r²SCAN+D3(BJ) run on H4Al2Si2O9 [P1] finished: volume per atom = 9.5 Å3/atom [expt.: volume 9.67 Å³/atom (2 K, diffraction)]
GGA-PBEsol run on La4Co2Zn2Cd [P2/m] finished: volume per atom = 22.9 Å3/atom
r²SCAN run on Zr6Fe7 [R-3m] (remark: doubtful: it includes the strain energy of another functional's geometry) finished: enthalpy of formation = -0.05 eV/atom
r²SCAN run on Ca3Mg2Ag [C2/m], V(Mg)⁰ center (next to 2 Ag, 8 Ca and 4 Mg), 36-atom host supercell finished: electronic DOS in a window of about ±0.4 eV centered on the Fermi energy = 0.762 states/eV per atom